Calculations on rhombohedral GaInO<sub>4</sub>Zn (space group R3m, #160) (-0.75% axial strain in the [1-100] direction) with GGA-PBEsol yield a min. optical phonon freq. at Γ (imag. as negative) of 86.03 1/cm.
With PET-OMat-S+D3(BJ) (machine-learned potential), we obtain for Ga3AlPAs3 (space group P3m1) a min. optical phonon freq. at Γ (imag. as negative) of 46.32 1/cm.
Calculations on B1 MgO (+2% axial strain in the [001] direction) with LAK yield a volume per atom of 9 A^3/atom. In experiments on unstrained MgO (Fm-3m), the volume is 9.35 Å³/atom (300 K, diffraction).
With HSE06 hybrid DFT, we obtain for orthorhombic CaF<sub>6</sub>HgZn (space group Imm2, #44) an effective mass of electrons of 0.51 m0.
Calculations on cubic CuTi<sub>2</sub>W (space group Fm-3m, #225) with GGA-PBEsol yield a calculated band gap E<sub>g</sub> of 0.0 eV.
With HSE12, we obtain for tetragonal ordered GaAs<sub>0.5</sub>Sb<sub>0.5</sub> (space group I-42d, #122) a calculated band gap E<sub>g</sub> of 1.3 eV. In experiments on GaAs0.5Sb0.5 (alloy, F-43m), the band gap is 0.81 eV.
Calculations on monoclinic HfK<sub>2</sub>Li<sub>2</sub>Se<sub>4</sub> (space group C2/m, #12) with WC (remark: doubtful) yield an effective mass of electrons of 0.40 m0.
Calculations on tetragonal Br<sub>5</sub>IPtTl<sub>2</sub> (space group I4mm, #107) with SevenNet-0 (machine-learned potential) yield a volume per atom of 34 A^3/atom.
Calculations on tetragonal GaGeLaRh<sub>2</sub> (space group I4mm, #107) with WC yield a density of states within about 0.2 eV of the Fermi energy of 0.509 states/eV per atom.
Calculations on tetragonal LuO<sub>8</sub>ScV<sub>2</sub> (space group I-4m2, #119) with WC yield an effective mass of electrons of 1.06 m0.
With rVV10, we obtain for orthorhombic RuTi<sub>3</sub> (space group Cmcm, #63) a density of states within about 0.2 eV of the Fermi energy of 1.069 states/eV per atom and a ΔE relative to Immm of 34.27 meV atom⁻¹.
With RPA@r2SCAN, we obtain for orthorhombic CN<sub>3</sub>Ti<sub>2</sub>V<sub>2</sub> (space group Imm2, #44) a heat of formation of -1.2 eV atom⁻¹.
Calculations on orthorhombic LuO<sub>4</sub>V (space group Cmcm, #63) with r2SCAN meta-GGA yield a static ε<sub>r</sub> of 11.
With mBEEF, we obtain for Ga5NSb4 (space group Cm) a calculated band gap E<sub>g</sub> of 0.0 eV.
With LAK, we obtain for tetragonal As<sub>3</sub>Cs<sub>2</sub>Mg<sub>4</sub>Na<sub>2</sub>Sb (space group I4mm, #107) (-3.6% (001) biaxial strain) a calculated band gap E<sub>g</sub> of 1.3 eV.
Calculations on orthorhombic Lu<sub>3</sub>P<sub>6</sub>YZr<sub>2</sub> (space group Amm2, #38) (-1.5% (010) biaxial strain) with HSE06 hybrid DFT yield a density of states within about 0.4 eV of the Fermi energy of 0.212 states/eV per atom, a strain-induced change in total energy of 8.663 meV atom⁻¹ and an avg. in-plane stress (+ = tension) of -4.787 GPa.
With r2SCAN meta-GGA, we obtain for cubic S<sub>2</sub>Sn (space group Fd-3m, #227) (remark: without LO-TO splitting) a maximum zone-center phonon frequency (no LO-TO splitting) of 322 1/cm. As measured, S2Sn (P-3m1) has a highest zone-centre phonon of 339 cm⁻¹ (single crystal, room-temperature far-infrared reflectivity).
Calculations on tetragonal Au<sub>4</sub>Nb (space group I4/m, #87) with GGA-PBEsol yield a volume per atom of 17 A^3/atom.
Calculations on rhombohedral F<sub>6</sub>HgLi<sub>2</sub>Mg (space group R3, #146) with r2SCAN meta-GGA yield a min. optical phonon freq. at Γ (imag. as negative) of 99.43 1/cm, an average electronic part of the relative permittivity of 2.395, a long-wavelength index of refraction (isotropic average) of 1.548 and an extraordinary minus ordinary refractive index of -0.017.
With PET-OMAD-S (machine-learned potential), we obtain for rhombohedral As<sub>7</sub>Ga<sub>3</sub>In<sub>4</sub> (space group R3m, #160) (remark: without LO-TO splitting) a maximum zone-center phonon frequency (no LO-TO splitting) of 254 1/cm.
Calculations on trigonal ordered ZnS<sub>0.25</sub>Se<sub>0.75</sub> (space group P3m1, #156) (-1% (0001) biaxial strain) with r2SCAN+SOC yield a volume per atom of 22 A^3/atom.
Calculations on orthorhombic N<sub>3</sub>Sr<sub>3</sub>Ta (space group Cmcm, #63) with MACE-MPA-0 (machine-learned potential) yield a min. optical phonon freq. at Γ (imag. as negative) of 45.41 1/cm.
Calculations on cubic O<sub>4</sub>W<sub>2</sub>Zn (space group Fd-3m, #227) (-0.75% (111) biaxial strain) with GGA-PBEsol yield a density of states within about 0.4 eV of the Fermi energy of 0.390 states/eV per atom, a strain-induced change in total energy of 0.409 meV atom⁻¹ and an avg. in-plane stress (+ = tension) of -0.781 GPa.
Calculations on triclinic BrCl<sub>2</sub>I (space group P-1, #2) with r2SCAN+D4 yield a volume per atom of 32 A^3/atom.
Calculations on hexagonal Al<sub>3</sub>In<sub>2</sub>PdY<sub>3</sub> (space group P-62m, #189) with GGA-PBEsol yield a compression modulus of 86 GPa.
Calculations on alpha-B (space group R-3m, #166) (-2.4% (0001) biaxial strain) with MACE-MPA-0+D3(BJ) (machine-learned potential) yield a volume per atom of 7 A^3/atom. Experimentally, unstrained B (R-3m) has a volume of 7.32 Å³/atom (diffraction).
With DFT-LDA, we obtain for rhombohedral CSiTa<sub>2</sub> (space group R-3m, #166) (at the lattice parameters of Ta<sub>2</sub>GaC) a density of states within about 0.2 eV of the Fermi energy of 0.639 states/eV per atom and a ⟨v<sub>F</sub>⟩ of 5.173 10⁵ m/s.
With WC, we obtain for monoclinic AlIn<sub>2</sub>O<sub>6</sub>Sc (space group C2/m, #12) a calculated band gap E<sub>g</sub> of 1.6 eV.
With GW (G0W0 from r2SCAN), we obtain for monoclinic Ga<sub>2</sub>HgS<sub>2</sub>Se<sub>2</sub> (space group C2, #5) (external pressure of 2 GPa) a calculated E<sub>g</sub>^dir of 2.462 eV.
With DFT-LDA, we obtain for trigonal FeNb<sub>2</sub> (space group P-3m1, #164) a density of states within about 0.2 eV of the Fermi energy of 0.812 states/eV per atom.
Calculations on wurtzite AlSb (-2.25% (0001) biaxial strain) with HSE06 hybrid DFT yield a calculated E<sub>g</sub>^dir of 1.944 eV. As measured, unstrained AlSb (F-43m) has a smallest direct gap of 2.22 eV (300 K, optical).
With MACE-MPA-0 (machine-learned potential), we obtain for trigonal AlFe<sub>2</sub>Si<sub>2</sub> (space group P-3m1, #164) a heat of formation of -0.4 eV atom⁻¹.